AlB$_2$P$_3$ [P3m1], +0.5% uniaxial strain along [0001] by GLLB-SC -> m$_h$* (harmonic average over directions) 0.380 m₀
RbSnBr$_3$ [Pm$\bar{3}$m], at 2 GPa by DFT-LDA -> compression modulus 34 GPa
AuCu$_5$Sn$_6$ [P$\bar{3}$m1], -1.5% uniaxial strain along [0001] by r2SCAN meta-GGA -> density of states within about 0.4 eV of the Fermi energy 0.307 states/eV per atom, E$_{strained}$ − E$_{unstrained}$ 2.069 meV per atom, σ (uniaxial, tension positive) -2.192 GPa
HfSn$_3$O$_8$ [P2/m] by DFT-LDA -> theoretical direct gap E$_g$,dir 1.471 eV
ZrSeTe, sheet by PET-OMAD-S (machine-learned potential) -> mean in-plane stiffness (2D Young's modulus) 47.49 N/m
ordered Si$_{0.5}$Ge$_{0.5}$ [P3m1], +1.5% uniaxial strain along [0001] by Tersoff (force field) (remark: without LO-TO splitting) -> top zone-centre optical mode 503 1/cm [experimental value: Si0.5Ge0.5 (diamond-type random alloy, Fd-3m): highest zone-centre phonon 490 cm⁻¹ (film, 300 K, Raman scattering)]
Ir$_3$Si [Pm$\bar{3}$m] by DFT (PBE) -> second-order elastic constant C$_{44}$ 168.3 GPa, polycrystalline Poisson's ratio ν (Hill average) 0.305, polycrystalline longitudinal sound velocity 5.184 km s⁻¹, v$_t$ (polycrystal) 2.743 km s⁻¹, Debye temperature Θ$_D$ from the average sound velocity 378.3 K
SnGeSeTe [Pmn2$_1$] by r2SCAN meta-GGA -> theoretical energy band gap 0.43 eV
In$_6$AlAs$_7$ [Cm], -0.8% uniaxial strain along [100] by r2SCAN meta-GGA -> longest In bond length in the first coordination shell 2.654 Å, average lateral strain 0.270 %
Co$_4$Ta$_4$Si$_7$ [I4/mmm] by DFT (PBE) -> V/N 13.1 Å³ per atom
WMoO6, sheet, +1.5% biaxial strain in its plane by DFT (PBE) (remark: doubtful) -> longest O bond length in the first coordination shell 2.138 Å
HfZrGe$_2$O$_8$ [I$\bar{4}$], -3% biaxial strain in the (001) plane by HSE06@PBE -> theoretical direct gap E$_g$,dir 6.442 eV
TcN [Fm-3m] by DFT (PBE) -> V/N 9.9 Å³ per atom
C14 Laves phase NbFe2 [P63/mmc] by DFT (PBE) -> density of states within about 0.4 eV of the Fermi energy 1.377 states/eV per atom, spin polarization near E$_F$ -5.81 %, largest local spin magnetic moment μ$_{spin}$ 1.377 μ_B
Ir$_7$Ni [C2/m], +2.4% biaxial strain in the (100) plane by GFN1-xTB (tight binding) -> V/N 15.3 Å³ per atom
KMgBi [P4/nmm] by PET-OMat-S (machine-learned potential) -> V/N 34.8 Å³ per atom
Ru$_2$PtNiAl$_4$ [R$\bar{3}$m] by DFT (PBE) -> density of states within about 0.2 eV of the Fermi energy 0.394 states/eV per atom
GeBi$_2$STe$_3$ [Imm2] by SevenNet-0 (machine-learned potential) -> V/N 32.8 Å³ per atom
ScAlO3 [Imma] by DFT (PBEsol) -> G$_{VRH}$ 90.33 GPa, Young's modulus (Voigt–Reuss–Hill average) 236.2 GPa, polycrystalline Poisson's ratio ν (Hill average) 0.308, polycrystalline longitudinal sound velocity 8.798 km s⁻¹, v$_t$ (polycrystal) 4.637 km s⁻¹ [experimental value: ScAlO3 (perovskite, Pnma): shear modulus 140 GPa (isotropic aggregate), longitudinal speed of sound 10.08 km/s (isotropic aggregate value), transverse speed of sound 5.72 km/s (isotropic aggregate)]
rock-salt HfC [Fm-3m], -1% biaxial strain in the (001) plane by PW91 -> density of states within about 0.2 eV of the Fermi energy 0.141 states/eV per atom, E$_{strained}$ − E$_{unstrained}$ 4.643 meV per atom, avg. in-plane stress (+ = tension) -6.027 GPa
GaBNP [R3m], on the lattice of AlBNP by PBE+D3(BJ) -> theoretical direct gap E$_g$,dir 0.889 eV
W$_2$MoO$_9$ [P4/mmm], at 3 GPa by DFT (PBE) -> a-axis length 3.813 Å, lattice constant c 11.44 Å, crystallographic density D$_x$ 6.067 g/cm^3, average nearest-neighbour interatomic distance 1.905 Å, minimum first-shell coordination distance d$_{min}$ of W 1.907 Å, longest W bond length in the first coordination shell 1.911 Å
ZnCO$_3$ [R$\bar{3}$c], on the lattice of CdCO3 by DFT-LDA (remark: doubtful) -> m$_h$* (harmonic average over directions) 1.955 m₀
CoCu3 [Pmm2] by EAM (force field) -> compression modulus 135 GPa